Within MACE-MPA-0 (machine-learned potential), CoRh2Pd2 in I4/mmm, no. 139 is found to have a shear modulus (VRH average) of 87.68 GPa, an isotropic Young's modulus in the Voigt–Reuss–Hill (VRH) scheme of 229.8 GPa, a single-crystal elastic constant C11 of 354.8 GPa, a single-crystal elastic constant C12 of 93.33 GPa, a single-crystal elastic constant C13 of 164.1 GPa and a single-crystal elastic constant C33 of 267.7 GPa. Within MACE-MPA-0 (machine-learned potential), HfNbSi4C6 in Cm, no. 8 is found to have a shear modulus (VRH average) of 68.45 GPa, an isotropic Young's modulus in the Voigt–Reuss–Hill (VRH) scheme of 179.3 GPa, a Poisson's ratio (Hill) of 0.310, a polycrystalline P-wave velocity of 6.846 km/s, a speed of sound (shear waves, polycrystal) of 3.595 km/s and a Debye temperature (elastic) of 524.2 K. L12 Ni3Fe in Pm-3m, no. 221 was studied in EAM (force field), where its shear modulus (VRH average) equals 157.5 GPa, its isotropic Young's modulus in the Voigt–Reuss–Hill (VRH) scheme equals 401.8 GPa, its single-crystal elastic constant C11 equals 412.1 GPa, its single-crystal elastic constant C12 equals 241.6 GPa, its single-crystal elastic constant C44 equals 237.4 GPa and its Poisson's ratio (Hill) equals 0.276. Experimentally, it has a C11 of 250.8 GPa (rectangular parallelepiped resonance), a C12 of 153.8 GPa (rectangular parallelepiped resonance) and a C44 of 124 GPa (298 K). NaBaAgGeS4 in I-4, no. 82 was studied in PET-OMat-S (machine-learned potential), where its shear modulus (VRH average) equals 9.67 GPa, its isotropic Young's modulus in the Voigt–Reuss–Hill (VRH) scheme equals 26.77 GPa, its single-crystal elastic constant C11 equals 64.06 GPa, its single-crystal elastic constant C12 equals 35.20 GPa, its single-crystal elastic constant C13 equals 27.69 GPa and its single-crystal elastic constant C33 equals 44.68 GPa. Within SevenNet-0 (machine-learned potential), Lu2Si2O7 in C2/m is found to have a shear modulus (VRH average) of 63.86 GPa, an isotropic Young's modulus in the Voigt–Reuss–Hill (VRH) scheme of 167.6 GPa, a Poisson's ratio (Hill) of 0.312, a polycrystalline P-wave velocity of 6.163 km/s, a speed of sound (shear waves, polycrystal) of 3.222 km/s and a Debye temperature (elastic) of 459.8 K. In the lab, it shows a Young's modulus of 198 GPa (beta (type C), ceramic, 300 K, nanoindentation). Co3Mn2Al2Ni in P-4m2, no. 115 was studied in PET-OMat-S (machine-learned potential), where its shear modulus (VRH average) equals 97.53 GPa, its isotropic Young's modulus in the Voigt–Reuss–Hill (VRH) scheme equals 249.5 GPa, its single-crystal elastic constant C11 equals 346.8 GPa, its single-crystal elastic constant C12 equals 67.23 GPa, its single-crystal elastic constant C13 equals 150.1 GPa and its single-crystal elastic constant C33 equals 264.2 GPa. Ba2MnMoO6 in Fm-3m, no. 225 was studied in MACE-MPA-0 (machine-learned potential), where its shear modulus (VRH average) equals 49.63 GPa, its isotropic Young's modulus in the Voigt–Reuss–Hill (VRH) scheme equals 130.2 GPa, its single-crystal elastic constant C11 equals 164.0 GPa, its single-crystal elastic constant C12 equals 90.78 GPa, its single-crystal elastic constant C44 equals 60.86 GPa and its Poisson's ratio (Hill) equals 0.312. Ti2RuNiSb2 in I-42d, no. 122 was studied in MACE-MPA-0 (machine-learned potential), where its shear modulus (VRH average) equals 61.10 GPa, its isotropic Young's modulus in the Voigt–Reuss–Hill (VRH) scheme equals 161.7 GPa, its single-crystal elastic constant C11 equals 255.3 GPa, its single-crystal elastic constant C12 equals 100.2 GPa, its single-crystal elastic constant C13 equals 100.6 GPa and its single-crystal elastic constant C33 equals 259.1 GPa.